Calculated properties

We ran HSE06@PBE on CsAu2Br3 in Cmcm and found that its computed smallest direct gap is 2.382 eV.
Measurements on GaTe0.5Se0.5 (alloy, monoclinic, C2/m) find a band gap of 1.8 eV (nanostructure, photoluminescence). When ordered GaTe₀.₅Se₀.₅ in P6̄m2 (1 GPa) is calculated with LDA (remark: doubtful: the gap is so narrow that the bands may be crossed or inverted), the computed smallest direct gap is 0.047 eV.
When ordered Ge₀.₅Sn₀.₅O in P4mm is calculated with r2SCAN+rVV10, the computed smallest direct gap is 2.119 eV.
When Sc₂YLaO₆ in P3̄m1 is calculated with GGA-PBEsol, the computed smallest direct gap is 3.251 eV.
We ran HSE06 on Ba2SnTiO6 in P4/mmm (-3% biaxial strain in the (001) plane, other dimensions held) and found that its computed smallest direct gap is 3.576 eV.
When In₂Sc₂YN₅ in R3m is calculated with GGA-PBE, the computed smallest direct gap is 1.738 eV.
We ran LDA on Li2TeO3 in Cc and found that its computed smallest direct gap is 3.052 eV.
When AlOCl in Pmmn (uniaxially strained by +2% along [100], zero transverse strain) is calculated with PBE+D2, the computed smallest direct gap is 5.845 eV.
When ordered LiZn₀.₅Cd₀.₅P in P4̄m2 (+1% uniaxial deformation along [100]) is calculated with HSE06@PBE, the computed smallest direct gap is 1.688 eV.
In experiments on AlSb (F-43m), the smallest direct gap is 2.3 eV. When wurtzite AlSb is calculated with PBE0, the computed smallest direct gap is 2.172 eV.
Experiment gives K0.5Bi0.5TiO3 (alloy, P4mm) at ambient pressure an optical gap of 3.01 eV (ceramic, direct-gap Tauc plot, UV-visible Tauc plot). When Ti₂BiKO₆ in Fm3̄m (2 GPa) is calculated with HSE06+D3(BJ)-ATM, the computed smallest direct gap is 3.303 eV.
We ran HSE06@PBE on BeBrCl in Ima2 (-2% uniaxial deformation along [001]) and found that its computed smallest direct gap is 7.061 eV.
When BeO (P63mc) is measured, the band gap is 10.6 eV. When zinc blende BeO is calculated with PBEsol+D3(BJ), the computed smallest direct gap is 7.595 eV.
We ran r²SCAN on RbVCrO6 in Imma and found that its computed smallest direct gap is 1.135 eV.
When Cd3ZnSe4 in P21 (+1.5% uniaxial strain along [001]) is calculated with HSE06@PBE, the computed smallest direct gap is 1.540 eV.
When La₂GeBr₂ in R3̄m (using the La₂GeI₂ cell parameters) is calculated with HSE06, the computed smallest direct gap is 0.885 eV.
When BiInF₄ in Cmmm is calculated with HSEsol, the computed smallest direct gap is 2.612 eV.
When an atomically thin sheet of Sb₂S₃ (uniaxial strain of +4.8% parallel to the shortest primitive vector) is calculated with GGA-PBEsol, the computed smallest direct gap is 0.847 eV.
When cubic TiPbO₃ is calculated with B3LYP, the computed smallest direct gap is 3.124 eV.
When HfGeSi₂O₈ in Pmmm is calculated with GGA-PBEsol, the computed smallest direct gap is 1.581 eV.
When ordered HfSn₀.₅Si₀.₅O₄ in I4̄m2 ((001) biaxial strain, ε = +2%) is calculated with GGA-PBE, the computed smallest direct gap is 3.593 eV.
We ran HSE06@PBE on MoWO6 in P4/mmm (+1% biaxial strain in the (001) plane) and found that its computed smallest direct gap is 1.741 eV.
When magnesite (MgCO₃) in R3̄c is calculated with GGA-PBE, the computed smallest direct gap is 5.610 eV.
We ran HSE06@PBE on an atomically thin sheet of MoTe₂ (+1.5% in-plane uniaxial strain perpendicular to the shortest lattice vector) and found that its computed smallest direct gap is 1.646 eV.
When SnPbSTe in Pmm2 ((001) biaxial strain, ε = +0.5%) is calculated with r²SCAN (remark: doubtful: the k-points may have missed a band edge, or a crossing of bands), the computed smallest direct gap is 0.397 eV.
When Cd2SSe in P-4m2 (+2% uniaxial strain along [100]) is calculated with GW (G0W0@PBE), the computed smallest direct gap is 1.238 eV.
When ZrSi₅C₆ in P3m1 (using the TiSi₅C₆ cell parameters) is calculated with optB88-vdW, the computed smallest direct gap is 0.695 eV.
When Al₂GaAsSb₂ in Pm (+1.5% shear deformation between [010] and [100]) is calculated with GGA-PBE, the computed smallest direct gap is 0.382 eV.
We ran GLLB-SC on MgZnTe2 in P3m1 (+1% biaxial strain in the (0001) plane) and found that its computed smallest direct gap is 1.980 eV.
We ran GGA-PBE on GeSi5N8 in Pm and found that its computed smallest direct gap is 4.225 eV.
We ran r2SCAN+rVV10 on Sn2Ge2SSe3 in Pm (+1.5% shear strain between [001] and [100]) and found that its computed smallest direct gap is 1.175 eV.
Measurements on BN (hexagonal (h-BN), P63/mmc) find a smallest direct gap of 6.45 eV (film, doped, 300 K, photocurrent excitation spectroscopy). We ran rVV10 on BN in Fmm2 (-1.2% uniaxial deformation along [100]) and found that its computed smallest direct gap is 4.529 eV.